DFT results

formula  space group  system  functional  remark  top zone-centre optical mode [cm⁻¹]  experiment
wurtzite AlAs  -  at the lattice parameters of GaAs  PET-OMAD-S (machine-learned potential)  without LO-TO splitting  357  unstrained AlAs (zinc blende, F-43m): highest zone-centre phonon = 363 cm⁻¹ (Raman)
AlGaAsSb  #160  at the lattice parameters of GaAlPSb  DFT (r2SCAN)  without LO-TO splitting  351  -
ZrHfO4  #7  -  DFT (PBEsol)  without LO-TO splitting  746  -
Ti2ThO6  #12  -  DFT (r2SCAN)  without LO-TO splitting  763  highest zone-centre phonon = 765 cm⁻¹ (brannerite (monoclinic), ceramic, Raman spectroscopy)
MoWO6  #103  -1.5% isotropic strain within the (100) plane  CHGNet 0.3.0 (machine-learned potential)  without LO-TO splitting  1031  -
Ni6Pd3PtFe2  #25  -  MACE-MPA-0 (machine-learned potential)  without LO-TO splitting  243  -
GaVO4  Cmmm  -  MACE-MPA-0+D3(BJ) (machine-learned potential)  without LO-TO splitting  757  -
GeSi3  #160  -1% isotropic strain within the (0001) plane  DFT (PBE)  without LO-TO splitting  492  Si0.75Ge0.25 (diamond-type random alloy, Fd-3m): highest zone-centre phonon = 502 cm⁻¹ (film, 300 K, Raman scattering)